First-principles data

## polar orthorhombic HfO$_{2}$ [Pca2$_{1}$]
PBE results
calculated band gap: 4.42 eV
experiment: HfO2 (phase not stated): band gap 5.5 eV (approximate)

## monoclinic hafnium zirconium oxide HfZrO$_{4}$ (010) [P2$_{1}$/c], 9.7 Å film
HSE06@PBE results
calculated band gap: 6.06 eV

## Sb4SSeTe4 [Pm], sheet, 2 layers
HSE06@PBE results
calculated band gap: 0.66 eV

## orthorhombic Si$_{2}$CGe (100) [Pmn2$_{1}$], 11.7 Å film
PBEsol results
calculated band gap: 0.00 eV

## orthorhombic W-Mo compound WMo (100) [Cmmm], 11.1 Å film
vdW-DF-cx results
calculated band gap: 0.00 eV

## tetragonal In$_{4}$As$_{2}$PSb [I-4]
r²SCAN results
calculated band gap: 0.22 eV

## rhombohedral cadmium zinc oxide CdZn$_{5}$O$_{6}$ [R3]
PBEsol results
calculated band gap: 0.40 eV

## BaAsBr [Cc]
LDA results
remark: doubtful: the cells may differ in a second way, such as a distortion that only some of them made, so their differences needn't come from the stated change
calculated band gap: 0.00 eV

## orthorhombic Ca-Sn compound CaSn (010) [Cmcm], 5.6 Å film
LDA results
calculated band gap: 0.00 eV

## orthorhombic GeS, sheet, 3 layers
PBE0@PBE results
calculated band gap: 2.60 eV
experiment: GeS (Pnma): band gap 1.6 eV (nanostructure, 60 layers, absorption edge)

## β-GaS, sheet, 3 layers
HSE06@PBE results
calculated band gap: 2.57 eV
experiment: GaS (2H hexagonal, P63/mmc): band gap 2.7 eV (few layers, 5 layers, spectroscopic imaging ellipsometry)

## rhombohedral Sb$_{2}$SeTe$_{2}$ [R3m]
HSE06@PBE results
calculated band gap: 0.23 eV
experiment: Sb2SeTe2 (alloy, R-3m): band gap 0.38 eV (4.2 K, infrared transmission)

## triclinic LaB$_{2}$O$_{4}$Br [P-1]
HSE06@PBE results
calculated band gap: 6.01 eV

## La2InScO6 [R3]
PBEsol results
calculated band gap: 4.08 eV

## Mg3Se2S [Cmc21], (010) surface, 7.2 Å film
HSE06@PBE results
calculated band gap: 3.84 eV

## TiPtSi [Pnma], (010) surface, 9.5 Å film
PBE results
calculated band gap: 0.00 eV

## Si-III (001), 6.7 Å film, hydrogen-capped
PBE+rVV10L results
calculated band gap: 0.78 eV
experiment: bulk Si (BC8, Ia-3): band gap 0.03 eV (direct)

## monoclinic calcium lead fluoride CaPbF$_{4}$ (010) [P2$_{1}$/m], 7.5 Å film
HSE06@PBE results
calculated band gap: 6.11 eV

## Ga$_{2}$SeS, sheet
HSE06 results
calculated band gap: 2.95 eV

## tetragonal Au-Pt compound AuPt (110) [P4/mmm], 5.9 Å film
PBEsol results
calculated band gap: 0.00 eV
experiment: bulk Au0.5Pt0.5 (alloy): band gap 0 eV (metallic, no gap)

## monoclinic In$_{2}$Ga$_{2}$Al$_{2}$Sb$_{5}$As [Pm]
PBEsol results
calculated band gap: 0.00 eV

## Te7Se2 [P1]
HSE06@PBE results
calculated band gap: 0.72 eV

## SnSi3 [P3m1], (11-20) surface, 4.0 Å film, hydrogen-capped
HSEsol results
calculated band gap: 3.41 eV

## orthorhombic Pd-Au-Sn compound PdAuSn$_{8}$ (100) [C222], 6.6 Å film
r²SCAN results
calculated band gap: 0.00 eV